Calculated properties

Nb3W2Mo (Amm2, no. 38)
functional: r2SCAN+D3(BJ)
theoretical energy band gap: 0.0 eV

VNIBr3 (P-1)
functional: r2SCAN+D3(BJ)
remark: doubtful: it relaxed to a cell whose proportions differ from the given one's by over 8%
enthalpy of formation: -0.7 eV per atom

Mg6GeO8 (Fm-3m, no. 225), P = 12 GPa
functional: WC
theoretical energy band gap: 4.8 eV

Hf2Zr2VMoNi2 (I4mm, no. 107)
functional: PET-OMat-S (machine-learned potential)
cell volume per atom: 17 Å³/atom

GaB4As2P2Sb (P1)
functional: r²SCAN
static dielectric constant κ: 11

SnO (Pmn2_1, no. 31), +2.25% [100]/[010] shear strain
functional: r2SCAN+rVV10
average nearest-neighbour interatomic distance: 2.117 Å
smallest first-neighbour distance of oxygen: 2.117 Å
d_max from O to its first coordination shell: 2.128 Å

As4S3O (P1, no. 1)
functional: r2SCAN+D3(BJ)
remark: without LO-TO splitting
highest-frequency Γ mode without LO–TO splitting: 533 1/cm

La3Ag2Al (P-3m1, no. 164)
functional: PET-OMAD-S (machine-learned potential)
minimum optical phonon frequency ω_min at the Γ point (imaginary modes negative): 29.65 1/cm

CuAg4Sn (C2/m, no. 12)
functional: r²SCAN
mean distance between the copper site and the 12 closest atoms: 2.905 Å

VAu4 (I4/mmm), +3% biaxial strain in the (001) plane
functional: GGA-PBEsol
density of states within about 0.2 eV of the Fermi energy: 0.644 states/eV per atom
strain-induced change in total energy: 12.37 meV/atom
average in-plane normal stress (+ tensile, − compressive): 3.523 GPa

ordered Sn0.4Si0.1Ge0.5 (Imm2, no. 44), (010)-plane biaxial strain: -2%
functional: GGA-PBEsol
density of states within about 0.2 eV of the Fermi energy: 0.097 states/eV per atom
strain-induced change in total energy: 6.830 meV/atom
average in-plane normal stress (+ tensile, − compressive): -2.041 GPa

CsRbLi4BiSb (Pmm2, no. 25), P = 2 GPa
functional: LDA (VWN)
theoretical Eg^dir: 0.577 eV

BaPt2In2 (I4/mmm, no. 139)
functional: optPBE-vdW
cell volume per atom: 25 Å³/atom

AlP (P42/mnm)
functional: r²SCAN
enthalpy of formation: -0.7 eV per atom
experimental value: AlP (F-43m): formation enthalpy = -0.8628 eV/atom (single crystal, 298 K)

GaAl3N3Bi (P3m1)
functional: LDA
cell volume per atom: 14 Å³/atom

TlSrBr3 (R3c, no. 161)
functional: LDA
cell volume per atom: 36 Å³/atom

tetradymite-type Bi2Se2Te
functional: r2SCAN+D3(BJ)
cell volume per atom: 31 Å³/atom
experimental value: volume = 29.43 Å³/atom (diffraction)

Li2BaSrAs2 (P-3m1, no. 164), cell parameters taken from Li2BaSrP2
functional: N12
theoretical energy band gap: 0.6 eV

AgCuCdSiS4 (I-4, no. 82)
functional: PET-MAD-S 1.6+D3(BJ) (machine-learned potential)
bulk modulus: 71 GPa

HfTiMoCu (P4mm, no. 99)
functional: HSE06
density of states within about 0.2 eV of the Fermi energy: 0.655 states/eV per atom
⟨vF⟩: 4.543 10⁵ m/s

Sr4Bi2O (I4/mmm)
functional: GGA-PBEsol
enthalpy of formation: -1.5 eV per atom

PdNiO2 (R-3m, no. 166), (0001)-plane biaxial strain: +0.5%
functional: MACE-MPA-0 (machine-learned potential)
cell volume per atom: 12 Å³/atom

Cd4Zn2Se5Te (P3m1, no. 156), P = 0.5 GPa
functional: SevenNet-0 (machine-learned potential)
remark: without LO-TO splitting
highest-frequency Γ mode without LO–TO splitting: 199 1/cm

Ti4Ru (I4/m, no. 87)
functional: r²SCAN
minimum optical phonon frequency ω_min at the Γ point (imaginary modes negative): 111.3 1/cm